Calculated properties

formula	symmetry	case	method	V/N [A^3/atom]	measured
Cd4SeTe3	Cmmm	-	PBEsol	25.8	-
cubic lithium hexafluoroarsenate (LiAsF6)	Fm-3m, #225	-	PBEsol	13.6	-
CsCl-type KH	Pm-3m	+2.4% biaxial strain in the (001) plane	PET-OMat-S+D3(BJ) (machine-learned potential)	19.5	unstrained KH (Fm-3m): volume = 23.15 Å³/atom (diffraction)
Hg3Zn3S5Se	P3m1	-	PET-OMAD-S (machine-learned potential)	22.6	-
CdZn3Se3Te	P3m1	+0.75% uniaxial strain along [11-20]	optPBE-vdW	27.0	-
rhombohedral MoLi3S3F3	R3, #146	-	optB88-vdW	15.5	-
Cd5S4Se	I-4	-	r²SCAN	26.0	-
Ba2ZnF6	P-3m1	+0.75% uniaxial strain along [0001]	PBEsol	14.3	-